First-principles data

Task: estimate the hybrid DFT (HSE06) result for CuInP2Se6 in P-31c.
Answer: calculated band gap 1.27 eV

Q: What does hybrid DFT (HSE06) give for NaAg4GaO4 in C2221, no. 20?
A: The calculated band gap is 1.62 eV.

Q: What does DFT (r2SCAN) give for PaAuSi in I41md?
A: The calculated band gap is 0.00 eV.

Task: estimate the DFT (r2SCAN) result for LiCuO2 in P42/mmc, no. 131.
Answer: calculated band gap 0.37 eV

Task: estimate the r²SCAN+D4 result for RhTe6Br3 in R-3c, no. 167.
Answer: calculated band gap 1.35 eV

Q: What does hybrid DFT (HSE06) give for Sn16ICl8F55 in Pm, no. 6?
A: The calculated band gap is 2.55 eV.

Task: estimate the HSE06+D3 result for platinum(IV) oxide (PtO2) in Pbcn, no. 60.
Answer: calculated band gap 2.00 eV
As measured, PtO2 (P-3m1) has a band gap of 1.8 eV (nanostructure, quoted from Jin et al.).

Task: estimate the hybrid DFT (HSE06) result for Ba3PtI4 in P-3m1, no. 164.
Answer: calculated band gap 2.77 eV

Task: estimate the hybrid DFT (HSE06) result for W3Se4Br2Cl2 in Cm, no. 8.
Answer: calculated band gap 1.50 eV

Q: What does DFT (r2SCAN) give for Cs5CuBi2 in R-3m?
A: The calculated band gap is 0.86 eV.

Q: What does hybrid DFT (HSE06) give for BaSrF4 in I41/amd?
A: The calculated band gap is 8.76 eV.

Q: What does hybrid DFT (HSE06) give for CaLaAlO4 in I4mm, no. 107?
A: The calculated band gap is 4.48 eV.

Q: What does DFT (r2SCAN) give for Na3BN2 in C2/m, no. 12?
A: The calculated band gap is 2.10 eV.

Q: What does hybrid DFT (HSE06) give for Si2(CN2)N2 in Aea2, no. 41?
A: The calculated band gap is 5.79 eV.

Q: What does hybrid DFT (HSE06) give for CsRuO3 in P63/mmc, no. 194?
A: The calculated band gap is 2.66 eV.

Q: What does DFT (PBE) give for NaSbS2 in Pnma?
A: The calculated band gap is 1.07 eV.
Measurements on NaSbS2 (monoclinic, C2/c) find a band gap of 1.73 eV (powder, 300 K, UV-Vis diffuse reflectance).